Calculated properties

CuCdAuLa (space group F-43m) (at 6 GPa) was studied in vdW-DF-cx, where its DOS within ~0.2 eV of E_F equals 0.836 states/eV per atom and its average Fermi velocity equals 4.703 10⁵ m/s.
In4P3As (space group Amm2) was studied in PBEsol, where its bulk elastic modulus equals 64 GPa.
Measurements on LaMg2 (C15, Fd-3m) find a band gap of 0 eV (a metal, no gap). LaMg2 (space group P63/mmc) was studied in LDA, where its computed band gap equals 0.00 eV.
GaIn2N3 (space group P3m1) was studied in PBEsol, where its average volume per atom equals 14.1 Å3/atom.
Within vdW-DF, Li2H2NCl (space group Pm) is found to have a computed band gap of 3.01 eV.
Within PET-OMat-S (machine-learned potential), ordered Ga0.5Al0.5As0.25Sb0.75 (space group R3m) (-0.75% uniaxial strain along [0001]) is found to have a frequency of the lowest Γ-point optical mode (negative values denote imaginary frequencies) of 36.87 1/cm.
SnCO4 (space group I-4) was studied in GW (G₀W₀@PBE), where its computed direct gap E_g,dir equals 5.209 eV.
In the lab, TiCaO3 (I4/mcm) shows a volume of 11.76 Å³/atom (298 K, diffraction). Within PBEsol, tetragonal TiCaO3 is found to have an average volume per atom of 11.1 Å3/atom.
Within HSE06@PBE, AlB2As3 (space group Cmcm) is found to have a computed band gap of 0.89 eV.
Within r²SCAN, AlTlSSe (space group R3m) (+0.75% biaxial strain in the (0001) plane) is found to have an E_strain of 0.881 meV per atom and a mean in-plane stress σ_∥ (positive = tensile) of 0.908 GPa.
Fe3Ni5Zn2 (space group P4/mmm) was studied in PET-OMat-S (machine-learned potential), where its average volume per atom equals 11.6 Å3/atom.
Within r²SCAN, PbFeCrO5 (space group C2/m) is found to have a magnetization M of 0.50 μ_B/atom.
InAl3O6 (space group R3) (-2% biaxial strain in the (0001) plane) was studied in HSE06@PBE, where its computed direct gap E_g,dir equals 5.727 eV.
Within PBE, Fe3Ti (space group P4/mmm) (remark: doubtful; without LO-TO splitting) is found to have a highest-frequency Γ mode without LO–TO splitting of 301 1/cm.
In8AuCuMn2 (space group P422) (+2% uniaxial strain along [110]) was studied in PBE, where its a-axis lattice constant equals 6.830 angstrom, its length of lattice vector c equals 5.548 angstrom, its calculated density equals 8.272 g cm⁻³, its average nearest-neighbour interatomic distance equals 2.826 angstrom, its shortest center-to-vertex distance in the Mn coordination polyhedron equals 2.774 angstrom and its d_max from Mn to its first coordination shell equals 2.960 angstrom.
PbGe2Se3 (space group P-3m1) was studied in PET-MAD-S 1.6 (machine-learned potential), where its E_f equals -0.30 eV per atom.
MoReS2Te2 (space group P-6m2) was studied in LDA, where its average volume per atom equals 20.3 Å3/atom.
Within MACE-MPA-0 (machine-learned potential), AsP4TaO10 (space group Pc) is found to have a frequency of the lowest Γ-point optical mode (negative values denote imaginary frequencies) of 48.67 1/cm.
Rb2AgPO4 (space group P21/m) was studied in HSE06@PBE, where its computed direct gap E_g,dir equals 3.995 eV.
Within revPBE+D3(BJ), a 2D slab of La2O2Bi2Se3S (remark: doubtful) is found to have an ionization potential of 5.10 eV.
wurtzite BN (+0.5% biaxial strain in the (10-10) plane) was studied in GFN1-xTB (tight binding), where its E_strain equals 0.926 meV per atom and its mean in-plane stress σ_∥ (positive = tensile) equals 4.977 GPa.
Within PBE, WGeSi (space group I4mm) (+1.5% biaxial strain in the (001) plane, other dimensions held) is found to have a DOS within ~0.2 eV of E_F of 0.174 states/eV per atom, an average Fermi velocity of 4.556 10⁵ m/s, an E_strain of 9.421 meV per atom and a mean in-plane stress σ_∥ (positive = tensile) of 6.638 GPa.
Within PBEsol, Zr4Pt3NiGe4 (space group R3m) is found to have an E_f of -0.97 eV per atom.
Sn2PbBaO6 (space group Pmm2) (at 16 GPa) was studied in CHGNet 0.3.0 (machine-learned potential), where its average volume per atom equals 13.2 Å3/atom.
Within PBE, ordered Sn0.5Si0.5O2 (space group Cmmm) (+5.4% shear strain between [100] and [001]) is found to have an E_strain of 18.26 meV per atom and a shear stress of 10.60 GPa.
InBPSb (space group R3m) was studied in PET-OMat-S (machine-learned potential), where its frequency of the lowest Γ-point optical mode (negative values denote imaginary frequencies) equals 70.54 1/cm.
Within PBE+U, CrAg2Li3F8 (space group R-3m) is found to have an average volume per atom of 13.3 Å3/atom.
Within PET-OMAD-S (machine-learned potential), TlCs2AsBr6 (space group Fm-3m) is found to have an average volume per atom of 36.5 Å3/atom.
Within vdW-DF-cx, SnPbLi2 (space group P4/mmm) (remark: doubtful: the k-mesh, or the interpolation on it, may be too coarse) is found to have a DOS within ~0.2 eV of E_F of 0.393 states/eV per atom and an average Fermi velocity of 10.02 10⁵ m/s.
Within LDA, MgLiRbF4 (space group P4/mmm) (at 8 GPa) is found to have an average volume per atom of 12.3 Å3/atom.
Within revPBE, LiVF4 (space group I41md) is found to have a maximum site-projected spin moment of 1.838 Bohr magnetons.
As measured, CO2 (Pa-3) has a volume of 14.82 Å³/atom (150 K, diffraction). Within PW91, CO2 (space group P6222) is found to have an average volume per atom of 8.3 Å3/atom.